Task: estimate the HSE06 result for the (10-10) surface of MgScPd4Ga2 (R-3m) (5.1 Å film).
Answer: computed band gap 0.00 eV

Task: estimate the HSE06 result for a (001) film of ScPdGa (about 8 Å thick).
Answer: computed band gap 0.00 eV

Q: What does HSE12 give for the (001) surface of BaZnCl4 (Pbcn) (10.2 Å film)?
A: The computed band gap is 6.63 eV.

Q: What does HISS give for a (100) film of LaTi2Ga4 (about 14 Å thick (on the ordered crystal's own axes), with Al for the outermost Ga)?
A: The computed band gap is 0.00 eV.

Q: What does HSEsol give for GeSeTe (I2_12_12_1, No. 24)?
A: The computed band gap is 0.92 eV.

Task: estimate the HSE06 result for the (100) surface of K2CdSnS4 (C2) (7.1 Å film).
Answer: computed band gap 2.92 eV
Experiment gives bulk K2CdSnS4 (monoclinic) a band gap of 2.2 eV.

Task: estimate the HSE06 result for SrCa2Ga2 (I4/mmm, No. 139).
Answer: computed band gap 0.00 eV

Q: What does PBEsol+DMFT give for the (110) surface of AgMnBr3 (C2/m) (11.5 Å film)?
A: The computed band gap is 3.27 eV.

Task: estimate the HSE06 result for SrAuZn2Sn (I4mm, No. 107).
Answer: computed band gap 0.00 eV

Task: estimate the PBEsol result for Sr2NiGe2(010) (C2/m, No. 12) (4.3 Å film).
Answer: computed band gap 0.00 eV

Task: estimate the HSE06 result for MoRh (P4/mmm, No. 123).
Answer: computed band gap 0.00 eV
As measured, MoRh (phase not stated) has a band gap of 0 eV (a metal, no gap).

Task: estimate the PBEsol result for NaHfZr2O6 (Cm, No. 8).
Answer: computed band gap 0.00 eV

Q: What does HISS give for Sc4HfAl2 (R-3m, No. 166)?
A: The computed band gap is 0.00 eV.

Q: What does rev-vdW-DF2 give for Sr3In2As4 (C2/m) (remark: doubtful: the gap is so narrow that the bands may be crossed or inverted)?
A: The computed band gap is 0.11 eV.

Task: estimate the HSE06 result for the (11-20) surface of HfZrCN (P3m1) (8.0 Å film).
Answer: computed band gap 0.00 eV

Task: estimate the HSE06 result for Ba3Pd7In2(100) (C2/m, No. 12) (14.0 Å film).
Answer: computed band gap 0.00 eV

Q: What does PBEsol give for Li2AgI3 (Cmc2_1, No. 36)?
A: The computed band gap is 3.00 eV.

Q: What does HSE06 give for SrAl2H2(11-20) (P-3m1, No. 164) (11.3 Å film)?
A: The computed band gap is 0.00 eV.

Task: estimate the SOGGA result for VCrRu10 (P1, No. 1).
Answer: computed band gap 0.00 eV

Q: What does HSE06 give for ScAuIn(10-10) (P6_3/mmc, No. 194) (12.4 Å film)?
A: The computed band gap is 0.00 eV.

Q: What does HSE06 give for Ta4Pt(100) (I4/m, No. 87) (7.1 Å film)?
A: The computed band gap is 0.00 eV.

Task: estimate the HSE12 result for the (110) surface of Pb2SeTe (P2/m) (7.7 Å film).
Answer: computed band gap 1.53 eV
In the lab, bulk PbSe0.5Te0.5 (alloy, Fm-3m) shows a band gap of 0.3 eV (300 K, optical gap).

Q: What does HSE06+D3(BJ) give for a sheet of W4MoS7Se3 (Cm) (1 layer)?
A: The computed band gap is 2.21 eV.

Task: estimate the HSE12s result for HfRu2Ge(110) (Fm-3m, No. 225) (6.6 Å film).
Answer: computed band gap 0.00 eV

Q: What does r2SCAN give for KNa2Au3AsP (R3m, No. 160)?
A: The computed band gap is 0.56 eV.

Task: estimate the LDA result for CuAl2-type In2Cu (I4/mcm, No. 140).
Answer: computed band gap 0.00 eV

Q: What does r2SCAN give for a (100) film of Sc2AlN3 (about 11 Å thick ({211} on the underlying cubic axes))?
A: The computed band gap is 0.00 eV.

Q: What does optPBE-vdW give for Mg2TaN3(010) (C2/m, No. 12) (13.9 Å film)?
A: The computed band gap is 0.29 eV.

Q: What does HISS give for YNi2Zn4(100) (I4/mmm, No. 139) (9.5 Å film)?
A: The computed band gap is 0.00 eV.

Q: What does HISS+SOC give for Bi3GaO6 (P2_1/c, No. 14)?
A: The computed band gap is 3.05 eV.

Task: estimate the HSE06 result for the (11-20) surface of SrCa2Zn2Ga2 (R-3m) (6.7 Å film).
Answer: computed band gap 0.00 eV

Task: estimate the optPBE-vdW result for a sheet of ZrTi2SnSe8 (P2/m, No. 10) (1 layer).
Answer: computed band gap 0.00 eV